Task: estimate the DFT (PBEsol) result for Cd2Mg2SeTe3 (R3m).
Answer: theoretical Eg (direct) 0.782 eV

Q: What does r2SCAN+D3(BJ)-ATM give for Cs2 K1 La3 Te6 (No. 12) (remark: doubtful: it includes the strain energy of another functional's geometry)?
A: The formation energy is -1.8 eV atom⁻¹.

Task: estimate the optB88-vdW result for ScSb2SeS3Br (Cm) (remark: doubtful: it includes the strain energy of another functional's geometry).
Answer: formation energy -1.0 eV atom⁻¹

Task: estimate the DFT (PBEsol) result for Y6Zn4GaSn (C2/m).
Answer: B0 69 GPa

Task: estimate the DFT (PBEsol) result for Ba4P2IBr (P2/m).
Answer: Debye temperature derived from elastic moduli 183.5 K

Q: What does DFT (PBEsol) give for H5 K1 Rb4 (No. 166) (remark: without LO-TO splitting)?
A: The top zone-centre optical mode is 739 cm^-1.

Q: What does TPSSh give for Ag3 Au1 Se2 (No. 155)?
A: The theoretical band-gap energy is 1.5 eV.
As measured, Ag3 Au1 Se2 (I4132) has a band gap of 0.9 eV (powder, diffuse reflectance).

Task: estimate the optB86b-vdW result for Co1 Ir1 Nb1 (No. 194) (under an applied pressure of 12 GPa).
Answer: mean density of states in a window of roughly ±0.2 eV centred on EF 0.771 states/eV per atom